Compound & Space group & observed & Theory & Volume [Å³/atom] \\
\hline
FeB-type titanium monosilicide & Pnma, orthorhombic & - & DFT-LDA & 14.2 \\
NaOsO$_{3}$ & Pnma, orthorhombic & - & GGA-PBE & 11.1 \\
chalcopyrite copper indium telluride & - & volume 29.33 Å³/atom (diffraction) & rVV10 & 31.8 \\
Pt$_{2}$Al$_{3}$ & P$\bar{3}$m1, trigonal & - & RPBE & 16.6 \\
K$_{2}$O$_{2}$ (potassium peroxide) & Cmce, orthorhombic & volume 19.10 Å³/atom (diffraction) & HSE06+D3 & 18.0 \\
chalcopyrite MgSiP2 & I-42d & volume 20.65 Å³/atom (diffraction) & AM05 & 20.8 \\
cementite-type Pd$_{3}$Si & - & - & MS2 & 14.2 \\
cotunnite (lead chloride) & Pnma, orthorhombic & volume 25.91 Å³/atom (diffraction) & GGA-PBEsol & 25.6 \\
UB2 & P6/mmm & volume 11.28 Å³/atom (diffraction) & r²SCAN+rVV10 & 11.1 \\
B19 TiPt & Pmma & TiPt (Pm-3m): volume 16.26 Å³/atom (diffraction) & HSEsol & 15.0 \\
monoclinic zinc tungstate & - & volume 11.03 Å³/atom (diffraction) & B3LYP & 11.4 \\
Li2PbGeS4 & I-42m & - & AM05 & 20.6 \\
MgTe$_{2}$O$_{5}$ & Pbcn, orthorhombic & volume 14.44 Å³/atom (295 K, diffraction) & r²SCAN0 & 14.3 \\
rock salt vanadium nitride & Fm$\bar{3}$m, cubic & volume 8.77 Å³/atom (diffraction) & MACE-MPA-0 (a learned potential that was trained on PBE), at its own relaxed structure and not DFT's & 8.4 \\
B27-titanium monoboride & - & volume 10.67 Å³/atom (diffraction) & vdW-DF2 & 11.0 \\
wüstite (iron(II) oxide) & - & volume 10.12 Å³/atom (298 K, diffraction) & vdW-DF3-opt2 & 9.6 \\